DFT results

* Cu₄Al₅ in No. 2: BEEF-vdW average volume per atom 14.2 Å³ per atom
* Ti₄CoNi₃ in No. 2, P-1 order with 38% unlike pairs: DFT (r2SCAN) average volume per atom 13.4 Å³ per atom
* Ca₂LaRuO₆ in No. 12: SevenNet-0 (machine-learned potential) average volume per atom 14.2 Å³ per atom
* Mg₃La₃IrPd₂ in No. 189: N12 average volume per atom 23.1 Å³ per atom
* LaFeGa5 in P4/mmm: PET-OMat-S (machine-learned potential) (remark: not the ground state) average volume per atom 19.1 Å³ per atom
* AuAsS in No. 29, +1.5% biaxial strain in the (001) plane: rev-vdW-DF2 average volume per atom 22.4 Å³ per atom
* Sr₂ZnPAs in No. 36: SevenNet-0 (machine-learned potential) average volume per atom 27.1 Å³ per atom
* ordered In₀.₅Ga₁.₅AsBi in No. 25: N12 average volume per atom 28.6 Å³ per atom
* Na₄CuP₂ in No. 166: DFT-PBEsol average volume per atom 23.6 Å³ per atom
* InSeS in P21/c: DFT-PBEsol average volume per atom 25.4 Å³ per atom
* rutile-type nickel difluoride: DFT (r2SCAN) (remark: not the ground state) average volume per atom 11.1 Å³ per atom [expt.: volume = 11.11 Å³/atom (diffraction)]
* Sn₂Te in No. 194: r2SCAN+SOC average volume per atom 30.1 Å³ per atom
* YFeO₃ (yttrium orthoferrite) in No. 167: DFT-PBEsol (remark: doubtful) average volume per atom 10.4 Å³ per atom [expt.: YFeO3 (Pnma): volume = 11.19 Å³/atom (diffraction)]
* TiCu₂ in No. 65: DFT-PBEsol average volume per atom 13.1 Å³ per atom
* CH₄N₂S (thiourea) in No. 14, at 2 GPa: r2SCAN+D4 average volume per atom 10.4 Å³ per atom [expt.: CH4N2S (P21/c) at ambient pressure: volume = 11.88 Å³/atom (diffraction)]
* Ru2IrO6 in P-3m1, -0.8% biaxial strain in the (0001) plane: DFT (r2SCAN) average volume per atom 9.4 Å³ per atom
* C₈H₁₂S₄ in No. 2, at 1.5 GPa: rVV10 average volume per atom 9.9 Å³ per atom
* YLu₂Au₃ in No. 123: DFT-PBEsol average volume per atom 21.5 Å³ per atom
* WReS₂Te₂ in No. 8, at 4 GPa: r2SCAN+D3(BJ) average volume per atom 20.1 Å³ per atom
* Cs₂TeO₂F₄ in No. 139, at 4 GPa: TPSS average volume per atom 19.1 Å³ per atom
* Zr₂SnP in No. 194: DFT (r2SCAN) average volume per atom 21.3 Å³ per atom
* ordered Sr₀.₅Ca₀.₅CuF₄ in No. 97: SevenNet-0 (machine-learned potential) average volume per atom 13.9 Å³ per atom
* MnPtPd2 in P4/mmm: DFT-PBEsol average volume per atom 14.3 Å³ per atom
* LiI (lithium iodide) in No. 194: PBEsol+D3(BJ) average volume per atom 24.1 Å³ per atom [expt.: LiI (Fm-3m): volume = 27.00 Å³/atom (diffraction)]
* Ti₄MoSi₃ in No. 65, at 8 GPa: PET-OMAD-S (machine-learned potential) average volume per atom 13.8 Å³ per atom
* AgBGeSe4 in I-4: vdW-DF2 average volume per atom 26.2 Å³ per atom
* Sc₄ZrN₅ in No. 87, +1% biaxial strain in the (100) plane: DFT (r2SCAN) average volume per atom 11.7 Å³ per atom
* VAu2 in C2/m: DFT-PBEsol average volume per atom 15.7 Å³ per atom [expt.: VAu2 (Cmcm): volume = 15.93 Å³/atom (diffraction)]
* CoRh₃Cu₄Al₈ in No. 44, -0.75% biaxial strain in the (001) plane: DFT (r2SCAN) average volume per atom 12.8 Å³ per atom
* ordered TiSe₁.₅Te₀.₅ in No. 187, -2.4% uniaxial strain along [0001]: r2SCAN+D3(BJ) average volume per atom 22.9 Å³ per atom
* BaAgPO₄ in No. 113: DFT (r2SCAN) average volume per atom 18.3 Å³ per atom
* Cs₂KMoCl₆ in No. 225: DFT (r2SCAN) average volume per atom 31.8 Å³ per atom